Simulation summary

| crystal | space group | system | lab value | method | remark | result |
|---|---|---|---|---|---|---|
| InGaSeTe | R3m, rhombohedral | - | - | PBE+D4 | - | ΔH_f -0.37 eV/atom |
| chromatite (CaCrO4) | - | -0.75% isotropic strain within the (001) plane | - | PET-OMat-S (machine-learned potential) | - | E(ε) − E(0) 0.617 meV/atom; avg. in-plane stress (+ = tension) -0.948 GPa |
| AgNO2 | Imm2 | +2.4% uniaxial strain along [100] | unstrained AgNO2 (Imm2): volume 14.10 Å³/atom (diffraction) | rVV10 | - | volume per atom 13.8 Å3/atom |
| Hf2CS2 | I4/mmm, tetragonal | - | - | DFT-r2SCAN | doubtful: it includes the strain energy of another functional's geometry | ΔH_f -1.03 eV/atom |
| β-Pt2Si | - | - | - | WC | - | near-Fermi-level density of states (DOS, window half-width ≈ 0.2 eV) 0.198 states/eV per atom |
| LaScO3 | R-3c, rhombohedral | external pressure of 3 GPa | LaScO3 (Pnma) at ambient pressure: volume 13.31 Å³/atom (diffraction) | DFT-PBEsol | - | volume per atom 12.8 Å3/atom |
| Ba3ZrHf2O9 | P4/mmm, tetragonal | - | - | DFT-PBEsol | - | conduction-band effective mass 0.51 m₀ |
| GeCSi6 | R3 | -3% biaxial strain in the (0001) plane, other dimensions held | - | DFT-r2SCAN | - | computed band-gap energy 0.00 eV |
| alpha-cristobalite SiO2 | P4_12_12, tetragonal | - | volume 14.27 Å³/atom (296 K, diffraction) | DFT-PBEsol | - | volume per atom 14.8 Å3/atom |
| YNbO4 | Cmmm, orthorhombic | - | YNbO4 (β-fergusonite, C2/c): density 5.57 g/cm³ (calculated from cell) | DFT-r2SCAN | - | unit-cell edge length a 6.909 Å; b 7.121 Å; cell length c 3.233 Å; calculated density 5.133 g/cm³; average nearest-neighbor distance 2.023 Å |
| GaAl5N3P3 | Cm, monoclinic | - | - | MACE-MPA-0 (machine-learned potential) | without LO-TO splitting | top zone-centre optical mode 604 cm-1 |
| fcc Co | - | +1.2% isotropic strain within the (001) plane | unstrained Co (close-packed cubic, Fm-3m): saturation moment per atom 1.7 μB | DFT-PBEsol | - | net magnetic moment μ 1.63 Bohr magnetons per atom |
| ordered Ge0.5Si2.5N4 | R-3m, rhombohedral | external pressure of 9 GPa | - | HSE06@PBE | - | computed direct gap E_g,dir 3.854 eV |
| ordered Hf1.5Ti1.5C2 | P3m1, trigonal | external pressure of 16 GPa | - | DFT-r2SCAN | - | unit-cell edge length a 3.101 Å; cell length c 15.19 Å; calculated density 9.543 g/cm³; average nearest-neighbor distance 2.121 Å; shortest bond length from Hf to its first coordination sphere 2.153 Å; longest center-to-vertex distance in the Hf coordination polyhedron 2.276 Å |
| MnFe2Ni9 | P4/mmm, tetragonal | ε_biax = +1.6% in the (001) plane, all other strains zero | - | DFT-PBEsol | - | average nearest-neighbor distance 2.478 Å; shortest bond length from Mn to its first coordination sphere 2.511 Å; longest center-to-vertex distance in the Mn coordination polyhedron 2.515 Å |
| SnGeSi6O16 | C2 | +2% biaxial strain in the (010) plane, other dimensions held | - | DFT-PBE | doubtful | harmonic mean of the directional hole effective masses 3.323 m₀ |